crystal & space group & theory & atomic volume [Å³/atom] & observed \\
\hline
Cs2VOF5 & Cm & DFT-r2SCAN & 18.2 & - \\
V2WO8 & Cm & DFT-r2SCAN & 13.0 & - \\
TlZr3Se4 & No. 187 & DFT-PBEsol & 22.9 & - \\
Re3SnAs6 & No. 64 & r2SCAN+rVV10 & 17.3 & - \\
ordered Hg0.5Cd0.5O & No. 166 & r2SCAN+rVV10 & 16.1 & Hg0.5Cd0.5O (C2/m): volume = 15.04 Å³/atom (diffraction) \\
KSn2I5 & I4/mcm & r2SCAN+rVV10 & 37.7 & - \\
LiNpO4 & R-3m & DFT-r2SCAN & 11.8 & - \\
PbI2 & Fm-3m & r2SCAN+rVV10 & 40.5 & PbI2 (R-3m): volume = 41.84 Å³/atom (diffraction) \\